Simulation summary

At the PBE level, trigonal GaAlNP (P3m1, trigonal) (ε<sub>biax</sub> = +1.6% in the (0001) plane) shows a strain energy E<sub>s</sub> of 5.374 meV per atom and a mean biaxial stress (tension positive) of 3.346 GPa. According to r²SCAN+rVV10, hexagonal Be (beryllium) (P6<sub>3</sub>/mmc, hexagonal) (under 8 GPa) has an average DOS within approximately ±0.2 eV of the Fermi level of 0.053 states/eV per atom, a Drude plasma energy ħω_p averaged over directions of 6.042 eV, an in-plane Drude plasma frequency of 6.497 eV, a Drude plasma energy ħω_p along the c axis of 5.010 eV, a ρ<sub>0λ</sub> averaged over transport directions of 18.47 10⁻¹⁶ Ω m² and a basal-plane resistivity scaling figure of merit (ρ<sub>0λ</sub>) of 16.32 10⁻¹⁶ Ω m². In the lab, K2Hg3Ge2S8 (C2) shows a band gap of 2.7 eV. At the PBE0@PBE level, β-K<sub>2</sub>Hg<sub>3</sub>Ge<sub>2</sub>S<sub>8</sub> shows a theoretical bandgap of 3.1 eV. At the SevenNet-l3i5 (machine-learned potential) level, orthorhombic WLi (Pmma, orthorhombic) shows a heat of formation of 0.6 eV/atom. At the r2SCAN level, rhombohedral TaMo (R-3m, rhombohedral) (under biaxial strain of +4.5% in the (0001) plane, other dimensions fixed) shows a nearest-neighbor distance averaged over all atoms of 2.758 angstrom, a smallest first-neighbour distance of tantalum of 2.758 angstrom and a longest Ta bond length in the first coordination shell of 2.913 angstrom. According to PBE, monoclinic C<sub>2</sub>GeSi (C2/m, monoclinic) has an average DOS within approximately ±0.2 eV of the Fermi level of 0.153 states/eV per atom. According to PET-OMat-S (machine-learned potential), rhombohedral Nb<sub>2</sub>W<sub>2</sub>Mo<sub>3</sub> (R3m, rhombohedral) (under 10 GPa) has a mean atomic volume of 16 Å3/atom. According to PBE, KLiS2 (P3m1) has a hole effective mass m<sub>h</sub>* harmonically averaged over directions of 1.000 m_e. At the PBE level, orthorhombic MnAl<sub>6</sub> shows a mean atomic volume of 15 Å3/atom. According to PBEsol, Ti3CoSi8 (Pm-3m) has a compression modulus of 107 GPa. At the PBEsol level, Hg4TeSSe2 (Pm) shows a mean atomic volume of 29 Å3/atom. At the PBE+D3(BJ) level, rhombohedral PbSiPAs (R3m, rhombohedral) (remark: doubtful) shows a hole effective mass m<sub>h</sub>* harmonically averaged over directions of 0.436 m_e. At the PBEsol0 level, Hg4Se3S (P-43m) shows a theoretical smallest valence-to-conduction band gap at the same k-point of 0.551 eV. At the HSE06@PBE level, monoclinic SiGe<sub>5</sub>N<sub>8</sub> (Pm, monoclinic) (-0.5% [010] uniaxial strain) shows a theoretical smallest valence-to-conduction band gap at the same k-point of 4.046 eV. According to PBE, Pd2Ge (P63/mmc) (on the lattice of Co2Ge) has an average DOS within approximately ±0.2 eV of the Fermi level of 0.339 states/eV per atom. When MnTe (P63/mmc) is measured, the ordered moment is 4.62 μB (single crystal, for Mn, 2 K, single-crystal neutron diffraction). According to PBEsol, cubic MnTe (manganese monotelluride) (Fm-3m, cubic) (remark: not the ground state) has an average DOS within approximately ±0.2 eV of the Fermi level of 0.729 states/eV per atom, an average v<sub>F</sub> of 5.219 10⁵ m/s, a spin polarization near E<sub>F</sub> of -36.70 % and a largest local spin magnetic moment μ<sub>spin</sub> of 3.935 μB.